Formula & Space group & Case & Functional & Result & experiment \\
\hline
O4 Ti1 Zr1 & C2/m & - & RS-DDH & computed direct gap E_g,dir 5.259 eV; median of the optical transition energies 9.135 eV & O4 Ti1 Zr1 (alloy, Pbcn): band gap 3.65 eV (diffuse reflectance at room temperature) \\
Al1 B1 N1 P1 & C2/m & - & MGGAC & computed direct gap E_g,dir 2.208 eV & - \\
O12 Sc6 W1 & R3̄ & ε_biax = +2.4% in the (0001) plane, all other strains zero & DSH & computed direct gap E_g,dir 5.492 eV & - \\
Cd1 Ga4 S1 Sb4 & R3m & [112̄0] axis strained uniaxially by +2.4% & HSE06 hybrid DFT & computed direct gap E_g,dir 0.627 eV; energy difference ΔE with respect to the unstrained lattice 4.047 meV/atom; uniaxial stress σ (positive in tension) 1.989 GPa & - \\
C₂₆H₂₆S₂ & P1̄ & at 2 GPa & r2SCAN+rVV10 & computed direct gap E_g,dir 2.387 eV & - \\
Al5 P1 Sb4 & R3m & +1.5% (0001) biaxial strain & r2SCAN meta-GGA & computed direct gap E_g,dir 0.590 eV & - \\
InSbSSe2 & P3m1 & - & HSE12s & computed direct gap E_g,dir 0.886 eV & - \\
Sr4GeSeI2 & P2/m & - & PBE0 & computed direct gap E_g,dir 1.339 eV; median of the optical transition energies 5.163 eV & - \\
HfO2 & Fm-3m & on the lattice of NpO2 & PBEsol+SOC & computed direct gap E_g,dir 3.273 eV & unstrained HfO2 (phase not stated): smallest direct gap 5.9 eV \\
F6 Na3 Sc1 & Fm3̄m & - & DD-PBE0 & computed direct gap E_g,dir 11.42 eV; median of the optical transition energies 17.54 eV & - \\
Br2 Ga1 I1 & C2/m & at 6 GPa & HLE16 & computed direct gap E_g,dir 2.947 eV & - \\
Cs1 S2 Sc1 & P6₃/mmc & at 1.5 GPa & HSE06 hybrid DFT & computed direct gap E_g,dir 3.629 eV & - \\